Computed values

We ran r2SCAN+U on SrMn₄(PO₄)₆ in C2 and found that its formation energy is -2.25 eV/atom.

We ran a fit to the RPA's screening (on r2SCAN's bands) on Al₂₃SnB₈N₃₂ in P1 and found that its inverse range of the screening is 1.38 Å⁻¹.

We ran r²SCAN on the (101) surface of Na3CrO4 in P-42m and found that its surface energy is 0.47 J/m2.

We ran r²SCAN on YNb₂C₃ in P6₃/mmc and found that its density is 6.73 g/cm³, its energy above competing phases is 136 meV/atom, its cohesive energy is 7.12 eV/atom and its states at Fermi level is 0.29 per eV per atom.

When LiLu₂Te₄ in R3̄m is calculated with r2SCAN+rVV10, the magnetic moment is 0.00 μB/atom.

When the (001) face of Hf₂GeAs₃ in P4̄m2 is calculated with r²SCAN, the work function is 5.35 eV.

When CaLaBiO₂F₄ in P3m1 (ion: Mn2+) is calculated with a hybrid's calculation of manganese's light (HSE06 ΔSCF on r2SCAN+U's structure, scaled to measurement), the energy of Mn²⁺'s emission is 2.41 eV.

We ran r²SCAN on the (111) face of Ni₂₀Ga₃B₆ in Fm3̄m (NSP calculation) and found that its surface energy is 2.18 J/m2.

When TmNb₃MoS₈ in Cmcm is calculated with r²SCAN (remark: 4f moments left out), the magnetic moment is 0.00 μB/atom.

We ran r²SCAN on CsPt5Ga8 in P4/mbm and found that its formation energy is -0.42 eV/atom.

We ran r²SCAN on NiAg₄O in I4/mmm and found that its bulk modulus is 113 GPa.

We ran r²SCAN on VW₈In in R3m and found that its computed band gap is 0.00 eV.

We ran r²SCAN on CaIrIn₂ in Pnma and found that its surface energy of the lowest termination of the easiest face is 0.85 J/m² and its share of Ir in the easiest face as seen from above is 16 %.

We ran r²SCAN on MgSi₂B₁₂ in Cmc2₁ and found that its bulk modulus is 172 GPa.

When hydronium nitrate in R3 is calculated with HSE06, the computed band gap is 5.75 eV.

When Pb3SnTe4 in Pm-3m is calculated with r2SCAN+rVV10, the elongation of the equilibrium shape is 1, the flatness of the equilibrium shape is 1, the share of the equilibrium shape on its main form of face is 53 %, the mean surface energy of the equilibrium shape is 0.38 J/m², the formation energy of a 5 nm particle is -0.330 eV per atom and the sphericity of the equilibrium shape is 0.93.

We ran r²SCAN on Mg16TeSe12S3 in P63/mmc and found that its density is 3.97 g/cm³, its energy above competing phases is 46 meV/atom and its cohesive energy is 3.59 eV/atom.

We ran r²SCAN on La6Ce3N10 in R3m and found that its formation energy is -1.55 eV/atom.

When the (111) face of ordered Na₀.₅Li₀.₅F in P4/mmm is calculated with r²SCAN (remark: perhaps lowered by a distortion), the surface energy is 0.37 J/m2.

In the lab, ZnS (F-43m) shows a formation enthalpy of -1.0674 eV/atom (298 K, more stable of two crystalline forms). When ZnS in P42/mnm is calculated with r²SCAN, the formation energy is -0.93 eV/atom.

When Sc₄Ti₄WRu₆Ir in Fm3̄m is calculated with GGA-PBEsol, the bulk modulus is 190 GPa.

We ran r2SCAN+rVV10 on Ca₂Rh₁₂As₇ in P6̄ and found that its magnetic moment is 0.00 μB/atom.

When a neutral S vacancy in SrLaAsS in R3m (S-rich) is calculated with r2SCAN+rVV10, the formation energy is 4.99 eV.

We ran r²SCAN on Si₂(CN₂)N₂ in P4₂/m and found that its volume is 18.4 Å³/atom.